DFT results

Within AM05, SnO2 (P6222) (remark: doubtful) is found to have a hole effective mass (harmonic mean over directions) of 6.438 m₀.

Li13Sn5 (P-3m1) (at 6 GPa) was studied in AM05, where its mean density of states in a window of roughly ±0.4 eV centred on EF equals 0.170 states/eV per atom.

strontium magnesium tungstate (#127) was studied in PW91 (remark: doubtful: it includes the strain energy of another functional's geometry), where its energy relative to the I4/m ordering equals 180.2 meV atom⁻¹.

Within DFT-PBEsol, CoNiSi2 (Pmn21) (+1.5% biaxial strain in the (100) plane) is found to have a lattice parameter a of 3.055 Å, a b-axis lattice constant of 5.243 Å, a cell parameter along the c axis of 5.805 Å, a volumetric mass density of 6.208 g/cc, a mean nearest-neighbour (NN) spacing of 2.262 Å and a minimum first-shell coordination distance d_min of Si of 2.249 Å.

V6As5P (#189) was studied in DFT-r2SCAN, where its mean density of states in a window of roughly ±0.4 eV centred on EF equals 0.663 states/eV per atom.

Within HSE06@PBE, Ga2AlN3 (#156) (biaxial ε∥ = -1%, (0001) plane) is found to have a calculated band gap of 3.74 eV. In the lab, Ga2AlN3 (alloy, P63mc) shows a band gap of 4.09 eV (film, photoluminescence peak).

barium calcium tungstate (#87) (biaxial ε∥ = +1.2%, (110) plane) was studied in PET-OMAD-S (machine-learned potential), where its ΔE vs. the undeformed cell equals 3.183 meV atom⁻¹ and its mean in-plane stress (negative in compression) equals 2.828 GPa.

Within HSE06@PBE, InPS4 (#82) (under 2 GPa pressure) is found to have a calculated band gap of 3.28 eV. Experimentally, InPS4 (I-4) at ambient pressure has a band gap of 3.44 eV.

rock-salt vanadium carbide was studied in DFT-PBEsol, where its elastic stiffness c44 equals 191.8 GPa, its ν (Hill average) equals 0.220, its polycrystalline longitudinal elastic wave velocity vl equals 10.23 km/s, its transverse elastic wave velocity in the polycrystal equals 6.128 km/s and its θD^el equals 977.1 K. In experiments on it, the Poisson's ratio is 0.22 (298 K).

Zn3SeTe2 (#44) was studied in DFT-PBEsol, where its formation energy equals -0.48 eV per atom.

silver bismuth selenide (#123) was studied in PW91, where its formation energy equals -0.17 eV per atom. When AgBiSe2 (P-3m1) is measured, the formation enthalpy is -94.1 kJ/mol (298 K, EMF).

Within DFT-PBE, copper (#225) is found to have an incompressibility of 139 GPa. When it is measured, the bulk modulus is 140 GPa (293 K, soft).

Within HSEsol, Al2PAs (#8) is found to have a calculated band gap of 2.04 eV.

ReFe2Si7 (Cmcm) was studied in DFT-PBE, where its max. atomic spin moment ms equals 0.600 μ_B.

BaSrAsI (#160) was studied in GLLB-SC, where its average electron effective mass equals 0.46 m₀.

HfZr3O8 (#25) (uniaxial strain ε = -2.4% along [010]) was studied in MACE-MPA-0 (machine-learned potential), where its ΔE vs. the undeformed cell equals 3.595 meV atom⁻¹ and its uniaxial stress σ (positive in tension) equals -4.186 GPa.